First-principles data

Crystal; Space group; System; measured; Theory; Remark; Result
MnFe; Pm-3m, no. 221; neutral Fe_Mn, supercell of 32 atoms; -; r²SCAN; -; "density of states within about 0.4 eV of the Fermi energy 1.006 states/eV per atom; electron spin polarization in an energy window around E_F -71.82 %; net spin magnetic moment per cell 100.7 μB; highest spin magnetic moment among all atomic sites 3.579 μB"
δ-AuSn; P63/mmc; -; -; PBEsol+D3(BJ); -; "density of states within about 0.2 eV of the Fermi energy 0.317 states/eV per atom; avg. Fermi velocity v_F 11.42 10⁵ m/s"
ZrOs; Pm-3m; (110) surface, 13.9 Å film; -; GGA-PBE; -; WF 4.26 eV
GeSi3 (100) surface; C2/m, no. 12; 6.3 Å slab, dangling bonds saturated with H; -; GGA-PBE; doubtful: it includes the strain energy of another functional's geometry; surface energy γ relative to the bulk crystal and gas-phase H2 0.201 J/m²
β-TaNO; P21/c; -; a = 4.967, b = 5.035, c = 5.183 Å (baddeleyite (monoclinic), 300 K, powder XRD, on the paper's own axes); LDA; -; "unit-cell edge length a 4.929 Å; unit-cell parameter b 5.003 Å; lattice constant c 5.151 Å; density ρ 11.20 g cm⁻³; average distance from each atom to its closest neighbor 2.014 Å; conventional unit cell angle β 99.89 °"
RuIr (110) surface; P4/mmm, no. 123; d_slab = 9.5 Å; -; LDA; -; density of states within about 0.2 eV of the Fermi energy 1.189 states/eV per atom
wurtzite CdSe (10-10) surface; P63mc, no. 186; d_slab = 11.4 Å; CdSe (P63mc): electron affinity 4.95 eV (approximate value); HSE06+D3(BJ); -; EA 4.26 eV
Zn2HgSeTe2; P3m1, no. 156; Ga_Zn (next to 3 Se and 1 Te), 1 in every 8 substituted; -; GGA-PBE; doubtful: the moment doesn't fit the electron count, so bands are partly filled on this k-mesh; "net spin magnetic moment per cell 0.555 μB; highest spin magnetic moment among all atomic sites 0.108 μB"
GeSn3; P2/m; Ga substituting for Sn (next to 1 Ge and 3 Sn), 4.17% Ga; -; LDA; -; density of states within about 0.4 eV of the Fermi energy 0.156 states/eV per atom
MgZnO2 (11-20) surface; R3m, no. 160; d_slab = 8.1 Å; -; GGA-PBE; -; EA 3.61 eV
Ba2LaNbO6; C2/m; (010) surface, 12.1 Å film; -; GGA-PBEsol; -; EA 2.37 eV
CdZnTe2; -; (11-20)-oriented film, roughly 9 Å in thickness, corresponding to a {110} face of the cubic parent; -; HSE06@PBE; -; computed E_g^dir 2.358 eV
TiNbSi4; Amm2; neutral Ti-on-Nb antisite, 30-atom cell, from the pure elements; -; GGA-PBE; -; formation energy -0.48 eV
GaVGe2 (11-20) surface; P3m1, no. 156; d_slab = 4.1 Å; -; GGA-PBEsol; -; WF 4.45 eV
BiSbGa2Te6; Pm; sheet, 1 layer; -; LDA; doubtful; EA 4.82 eV
Bi2Te3; R-3m; sheet, 3 layers; Bi2Te3 (R-3m): electron affinity 5.2 eV; PBE+D3; -; EA 4.46 eV
VBGe2 (11-20) surface; P3m1, no. 156; d_slab = 3.6 Å; -; GGA-PBEsol; -; surface formation energy 0.88 J/m²
TiSe; P63/mmc; (10-10) surface, 5.8 Å film; -; rev-vdW-DF2; -; WF 4.09 eV
Ag (001) surface; Fm-3m, no. 225; d_slab = 4.1 Å; work function 4.64 eV (fcc, single crystal, (001) face); revPBE; -; WF 4.24 eV
W5Ge4Si6; P1, no. 1; neutral V_Ge (site 2 of 4), supercell of 30 atoms; -; GGA-PBEsol; -; "average outward movement of the atoms coordinating the defect site -0.052 Å; maximum atomic displacement in the host lattice 0.190 Å"
Cd2SeTe; R3m, no. 160; -; -; HSE06@PBE; -; computed E_g 0.79 eV
WC-type NbN (11-20) surface; -; d_slab = 8.8 Å; -; WC; -; density of states within about 0.2 eV of the Fermi energy 0.547 states/eV per atom
InGa2Sb3Te9; -; isolated sheet; -; GGA-PBEsol; doubtful: the cell and its end members may not have kept one structure; mixing energy relative to isostructural InSbTe3 and GaSbTe3 sheets 1.153 meV atom⁻¹
RuCuAl4; P4/mmm, no. 123; -; -; PET-OMAD-S (machine-learned potential); -; volume per atom 16.1 A^3/atom
HfSn2S6; C2/m, no. 12; isolated sheet, number of layers: 2; -; HSE06@PBE; -; EA 5.35 eV
SnSi3Ge4; R3m; neutral Ge vacancy (site 1 of 4), 32-atom cell, from the pure elements; -; revPBE; doubtful: it includes the strain energy of another functional's geometry; formation energy 1.79 eV
ZnTe; I-4m2, no. 119; neutral Zn_Te, in-plane strain: +1.2% biaxial, plane: (001), cell size: 32 atoms, μ_Te at the Te-rich limit; -; PBEsol+D3; doubtful: it includes the strain energy of another functional's geometry; formation energy 4.77 eV
α-cristobalite SiO2 (100) surface; P41212, no. 92; d_slab = 10.1 Å; SiO2 (amorphous): mean surface energy 0.26 J/m² (siloxane (Si-O-Si) surface); SevenNet-0+D3(BJ) (machine-learned potential); -; surface formation energy 1.90 J/m²
Cs2MgCdBr6 (10-10) surface; P-3m1, no. 164; d_slab = 6.6 Å; -; GGA-PBEsol; -; surface formation energy 0.09 J/m²
In2Ga2AlP5; R3m; (11-20) surface, 8.0 Å film; -; GGA-PBE; -; EA 4.00 eV
Ni8TiGeSi6; R3, no. 146; -; -; AM05; -; volume per atom 11.6 A^3/atom
Ni2InSb; Pmn21; -; -; AM05; doubtful: it includes the strain energy of another functional's geometry; enthalpy of formation -0.09 eV per atom